Calculated properties

Formula & Symmetry & expt. & Theory & Result \\
\hline
Sr$_3$LaSbTe$_3$ & P4/mmm & - & r2SCAN+rVV10 & computed Kane energy at the minimum direct band gap 1.77 eV \\
BaCu$_2$SeS & P4/nmm & - & DFT-r2SCAN & formation enthalpy -1.1 eV per atom \\
potassium oxide & Fm$\bar{3}$m & volume = 22.22 Å³/atom (diffraction) & HSE06+D3 & V/N 20 Å³/atom \\
tin monosulfide & P1 & SnS (Pnma): density = 5.08 g/cm³ (288 to 298 K), cohesive energy = 682 kJ/mol (heats of formation) & DFT-r2SCAN & density 4.73 g/cm3; E$_{coh}$ per atom 3.59 eV per atom \\